Simulation summary

Crystal, Space group, Case, Theory, Remark, Result, observed
Be2Mn, P63/mmc, "(10-10) surface, 3.6 Å film", DFT (PBE), -, work function 4.60 eV, -
KAuCl4, I4/mcm, -, DFT-LDA, -, volume 25.8 Å³ per atom, KAuCl4 (P21/c): volume 27.61 Å³/atom (diffraction)
rock-salt PbSe (001) surface, -, t_film = 12.4 Å, HSE06@PBE, -, ionization potential 4.78 eV, -
Co2Cu, I4/mmm, -, SevenNet-l3i5 (machine-learned potential), -, shear modulus (Hill average) 67.62 GPa; Young's modulus (Hill average) 181.5 GPa; elastic constant C11 327.7 GPa; elastic constant C12 75.17 GPa; elastic constant C13 170.0 GPa; elastic constant C33 240.5 GPa, -
ringwoodite (Mg2SiO4), -, "antimony atom occupying a silicon lattice site, sublattice concentration 1/4", mBJ, doubtful, net spin moment of the cell 1 μB, -
TaSi, Cmmm, -, PW91, -, volume 15.9 Å³ per atom, -
HfS3, P2_1/m, "sheet, 3-layer", PBE0@PBE, -, electron affinity 4.09 eV, -
MgCuAl2 (001) surface, Cmcm, t_film = 3.5 Å, PET-OMat-S (machine-learned potential), -, surface energy 1.45 J/m², -
cubic ScN (110) surface, -, t_film = 6.3 Å, DFT-LDA, -, ionization potential 3.76 eV, -
HfZrS4, -, sheet, DFT (PBEsol), -, electron affinity 5.32 eV, -
ScGeSbTe4, R3m, "sheet, 2 layers", rev-vdW-DF2, -, mean distance to the nearest neighbour 2.932 Å; height between the outermost atoms 24.40 Å; mean spacing of the layers 13.76 Å, -
L10 FePd, P4/mmm, -, AM05, -, calculated band gap 0.00 eV, -